Boltzmann equation in PET-MAD, on a structure that the potential relaxed and DFT didn't gives MgGa2GeN4 (I-42m) (temperature: 300) a wave-like tunneling fraction of κ$_L$ at room temperature from the Boltzmann transport equation with a machine learning potential of 0.25 %, a relative weight of the four-phonon channel in the scattering of phonons that carry heat, from MLIP-based Boltzmann transport at room temperature of 2.0 %, a phonon MFP at 50% of cumulative κ$_L$ at room temperature from the Boltzmann transport equation with an MLIP of 313.2 nm, a MLIP lattice thermal conductivity in the a direction at room temperature from the phonon BTE of 87.41 W/m·K, a κ$_L$ along b at room temperature (BTE, MLIP) of 87.41 W/m·K and a c-axis phonon thermal conductivity κ$_{ph}$ at room temperature (Boltzmann transport equation, MLFF) of 85.64 W/m·K.
Boltzmann equation in PET-MAD, on a structure that the potential relaxed and DFT didn't gives LiLa$_2$VO$_6$ (P$\bar{1}$) (temperature: 300) a wave-like tunneling fraction of κ$_L$ at room temperature from the Boltzmann transport equation with a machine learning potential of 13.21 %, a relative weight of the four-phonon channel in the scattering of phonons that carry heat, from MLIP-based Boltzmann transport at room temperature of 4.3 %, a phonon MFP at 50% of cumulative κ$_L$ at room temperature from the Boltzmann transport equation with an MLIP of 15.2 nm, a MLIP lattice thermal conductivity in the a direction at room temperature from the phonon BTE of 4.31 W/m·K, a κ$_L$ along b at room temperature (BTE, MLIP) of 4.55 W/m·K and a c-axis phonon thermal conductivity κ$_{ph}$ at room temperature (Boltzmann transport equation, MLFF) of 1.93 W/m·K.
Boltzmann equation in PET-MAD, on a structure that the potential relaxed and DFT didn't predicts that ordered Mg$_{0.2}$Zn$_{0.8}$S (I$\bar{4}$m2) (temperature: 300, grain: 20) has a wave-like tunneling fraction of κ$_L$ at room temperature from the Boltzmann transport equation with a machine learning potential of 1.11 %, a relative weight of the four-phonon channel in the scattering of phonons that carry heat, from MLIP-based Boltzmann transport at room temperature of 12.1 %, a phonon MFP at 50% of cumulative κ$_L$ at room temperature from the Boltzmann transport equation with an MLIP of 183.4 nm, a MLIP lattice thermal conductivity in the a direction at room temperature from the phonon BTE of 20.71 W/m·K, a κ$_L$ along b at room temperature (BTE, MLIP) of 20.71 W/m·K and a c-axis phonon thermal conductivity κ$_{ph}$ at room temperature (Boltzmann transport equation, MLFF) of 14.87 W/m·K.
Boltzmann equation in PET-MAD, on a structure that the potential relaxed and DFT didn't predicts that ZnGaON (R3m) (temperature: 300, grain: 20) has a wave-like tunneling fraction of κ$_L$ at room temperature from the Boltzmann transport equation with a machine learning potential of 1.00 %, a relative weight of the four-phonon channel in the scattering of phonons that carry heat, from MLIP-based Boltzmann transport at room temperature of 6.0 %, a phonon MFP at 50% of cumulative κ$_L$ at room temperature from the Boltzmann transport equation with an MLIP of 201.1 nm, a MLIP lattice thermal conductivity in the a direction at room temperature from the phonon BTE of 65.25 W/m·K, a κ$_L$ along b at room temperature (BTE, MLIP) of 65.25 W/m·K and a c-axis phonon thermal conductivity κ$_{ph}$ at room temperature (Boltzmann transport equation, MLFF) of 59.97 W/m·K.
Boltzmann equation in PET-MAD, on a structure that the potential relaxed and DFT didn't gives TlBaLaSc$_2$Se$_2$S$_4$ (Cc) (temperature: 300) a wave-like tunneling fraction of κ$_L$ at room temperature from the Boltzmann transport equation with a machine learning potential of 35.50 %, a relative weight of the four-phonon channel in the scattering of phonons that carry heat, from MLIP-based Boltzmann transport at room temperature of 9.5 %, a phonon MFP at 50% of cumulative κ$_L$ at room temperature from the Boltzmann transport equation with an MLIP of 11.2 nm, a MLIP lattice thermal conductivity in the a direction at room temperature from the phonon BTE of 0.74 W/m·K, a κ$_L$ along b at room temperature (BTE, MLIP) of 0.42 W/m·K and a c-axis phonon thermal conductivity κ$_{ph}$ at room temperature (Boltzmann transport equation, MLFF) of 0.72 W/m·K.
Boltzmann equation in PET-MAD, on a structure that the potential relaxed and DFT didn't gives Y3Cu2AuTe6 (P31m, trigonal) (temperature: 300) a wave-like tunneling fraction of κ$_L$ at room temperature from the Boltzmann transport equation with a machine learning potential of 17.90 %, a relative weight of the four-phonon channel in the scattering of phonons that carry heat, from MLIP-based Boltzmann transport at room temperature of 15.1 %, a phonon MFP at 50% of cumulative κ$_L$ at room temperature from the Boltzmann transport equation with an MLIP of 27.8 nm, a MLIP lattice thermal conductivity in the a direction at room temperature from the phonon BTE of 0.96 W/m·K, a κ$_L$ along b at room temperature (BTE, MLIP) of 0.96 W/m·K and a c-axis phonon thermal conductivity κ$_{ph}$ at room temperature (Boltzmann transport equation, MLFF) of 0.76 W/m·K.
Boltzmann equation in PET-MAD, on a structure that the potential relaxed and DFT didn't gives BaCu$_2$O$_4$ (Fmmm) (temperature: 300) a wave-like tunneling fraction of κ$_L$ at room temperature from the Boltzmann transport equation with a machine learning potential of 2.44 %, a relative weight of the four-phonon channel in the scattering of phonons that carry heat, from MLIP-based Boltzmann transport at room temperature of 10.6 %, a phonon MFP at 50% of cumulative κ$_L$ at room temperature from the Boltzmann transport equation with an MLIP of 14.3 nm, a MLIP lattice thermal conductivity in the a direction at room temperature from the phonon BTE of 4.75 W/m·K, a κ$_L$ along b at room temperature (BTE, MLIP) of 3.82 W/m·K and a c-axis phonon thermal conductivity κ$_{ph}$ at room temperature (Boltzmann transport equation, MLFF) of 25.03 W/m·K.
Boltzmann equation in PET-MAD, on a structure that the potential relaxed and DFT didn't predicts that Sr$_2$CaBi$_2$ (Pnma) (temperature: 300) has a wave-like tunneling fraction of κ$_L$ at room temperature from the Boltzmann transport equation with a machine learning potential of 20.00 %, a relative weight of the four-phonon channel in the scattering of phonons that carry heat, from MLIP-based Boltzmann transport at room temperature of 10.0 %, a phonon MFP at 50% of cumulative κ$_L$ at room temperature from the Boltzmann transport equation with an MLIP of 11.9 nm, a MLIP lattice thermal conductivity in the a direction at room temperature from the phonon BTE of 0.57 W/m·K, a κ$_L$ along b at room temperature (BTE, MLIP) of 0.90 W/m·K and a c-axis phonon thermal conductivity κ$_{ph}$ at room temperature (Boltzmann transport equation, MLFF) of 0.50 W/m·K.
Boltzmann equation in PET-MAD, on a structure that the potential relaxed and DFT didn't gives CdGeAs$_2$ (I$\bar{4}$2d) (temperature: 300, grain: 50) a wave-like tunneling fraction of κ$_L$ at room temperature from the Boltzmann transport equation with a machine learning potential of 1.56 %, a relative weight of the four-phonon channel in the scattering of phonons that carry heat, from MLIP-based Boltzmann transport at room temperature of 12.2 %, a phonon MFP at 50% of cumulative κ$_L$ at room temperature from the Boltzmann transport equation with an MLIP of 255.6 nm, a MLIP lattice thermal conductivity in the a direction at room temperature from the phonon BTE of 8.14 W/m·K, a κ$_L$ along b at room temperature (BTE, MLIP) of 8.14 W/m·K and a c-axis phonon thermal conductivity κ$_{ph}$ at room temperature (Boltzmann transport equation, MLFF) of 8.34 W/m·K. Experiment gives it a thermal conductivity of 4.18 W/(m K) (single crystal, in the basal plane) and a thermal conductivity of 8.32 W/(m K) (300 K).
Boltzmann equation in PET-OMAD, on a structure that the potential relaxed and DFT didn't gives ScSbTe$_3$ (R3m) (temperature: 300) a wave-like tunneling fraction of κ$_L$ at room temperature from the Boltzmann transport equation with a machine learning potential of 2.44 %, a relative weight of the four-phonon channel in the scattering of phonons that carry heat, from MLIP-based Boltzmann transport at room temperature of 8.6 %, a phonon MFP at 50% of cumulative κ$_L$ at room temperature from the Boltzmann transport equation with an MLIP of 22.1 nm, a MLIP lattice thermal conductivity in the a direction at room temperature from the phonon BTE of 2.91 W/m·K, a κ$_L$ along b at room temperature (BTE, MLIP) of 2.91 W/m·K and a c-axis phonon thermal conductivity κ$_{ph}$ at room temperature (Boltzmann transport equation, MLFF) of 1.16 W/m·K.
Boltzmann equation in PET-MAD, on a structure that the potential relaxed and DFT didn't gives CuZn$_4$O$_5$ (I$\bar{4}$) (temperature: 300) a wave-like tunneling fraction of κ$_L$ at room temperature from the Boltzmann transport equation with a machine learning potential of 5.00 %, a relative weight of the four-phonon channel in the scattering of phonons that carry heat, from MLIP-based Boltzmann transport at room temperature of 16.0 %, a phonon MFP at 50% of cumulative κ$_L$ at room temperature from the Boltzmann transport equation with an MLIP of 24.6 nm, a MLIP lattice thermal conductivity in the a direction at room temperature from the phonon BTE of 7.32 W/m·K, a κ$_L$ along b at room temperature (BTE, MLIP) of 7.32 W/m·K and a c-axis phonon thermal conductivity κ$_{ph}$ at room temperature (Boltzmann transport equation, MLFF) of 6.87 W/m·K.
Boltzmann equation in PET-MAD, on a structure that the potential relaxed and DFT didn't gives ScTa$_3$O$_6$ (P6$_3$/mcm) (temperature: 300) a wave-like tunneling fraction of κ$_L$ at room temperature from the Boltzmann transport equation with a machine learning potential of 0.56 %, a relative weight of the four-phonon channel in the scattering of phonons that carry heat, from MLIP-based Boltzmann transport at room temperature of 4.9 %, a phonon MFP at 50% of cumulative κ$_L$ at room temperature from the Boltzmann transport equation with an MLIP of 107.5 nm, a MLIP lattice thermal conductivity in the a direction at room temperature from the phonon BTE of 52.17 W/m·K, a κ$_L$ along b at room temperature (BTE, MLIP) of 52.17 W/m·K and a c-axis phonon thermal conductivity κ$_{ph}$ at room temperature (Boltzmann transport equation, MLFF) of 9.10 W/m·K.